DFT results

Calculations on cubic perovskite rubidium calcium hydride (biaxially strained by +2.4% in the (001) plane, cell otherwise fixed) with GGA-PBEsol (remark: doubtful) yield a harmonic mean of the directional hole effective masses of 1.505 m₀.
Calculations on inverse spinel triiron tetraoxide (uniaxially strained by +2% along [110]) with MACE-MPA-0 (machine-learned potential) yield an elastic strain energy of -4.334 meV/atom and a σ_uniaxial (tensile > 0) of 2.199 GPa.
With GW (G0W0@r2SCAN), we obtain for C8H18N2O4 in C2/m (at 1 GPa) a theoretical E_gap of 8.2 eV.
Calculations on CrB-type tungsten monoboride (biaxially strained by +2.4% in the (001) plane, cell otherwise fixed) with HSE03 yield a theoretical E_gap of 0.0 eV. Experiment gives unstrained WB (Cmcm) a band gap of 0 eV (a metal, no gap).
With EAM (force field), we obtain for orthorhombic Cu4Ag3Pt in Pmm2, orthorhombic (ε_biax = +0.5% in the (100) plane) an elastic strain energy of 0.170 meV/atom and a mean in-plane stress σ∥ (positive = tensile) of 0.364 GPa.
Calculations on Co2Ag2Cu3 in I4mm with GGA-PBEsol yield a total magnetic moment per atom of 0.5 μB/atom.
With MACE-MPA-0 (machine-learned potential), we obtain for Nb4Mn2Ir4NiPtAl4 in I-42m a cell volume per atom of 15 Å3/atom.
With rev-vdW-DF2, we obtain for trigonal VHf2Se4Te2 in P3m1, trigonal (keeping the Mo2VSe4Te2 lattice) a theoretical E_gap of 0.0 eV.
Calculations on orthorhombic AlIn4As4Sb in Imm2, orthorhombic with SevenNet-l3i5 (machine-learned potential) yield a G_VRH of 20.14 GPa, a VRH Young's modulus of 53.16 GPa, a Poisson's ratio νH in the Hill approximation of 0.320, an empirical-model Hv of 3.042 GPa, a polycrystalline longitudinal elastic wave velocity vl of 3.864 km/s and a speed of sound (shear waves, polycrystal) of 1.990 km/s.
With GGA-PBEsol, we obtain for tetragonal Ga4Cr3Mn in P4/mmm, tetragonal a calculated density of 7.740 g cm⁻³, an avg. NN distance rNN of 2.568 Å, a lattice parameter a of 3.000 Å, a lattice constant c of 11.68 Å and a ⟨dNN⟩ (Cr site, 8-fold coordination) of 2.587 Å.
With PBEsol+SOC, we obtain for trigonal AgNiB2F8 in P-3m1, trigonal a total magnetic moment per atom of 0.1 μB/atom.
With PBEsol+SOC, we obtain for tetragonal Cd2Pt3Fe in P4/mmm, tetragonal a total magnetic moment per atom of 0.6 μB/atom.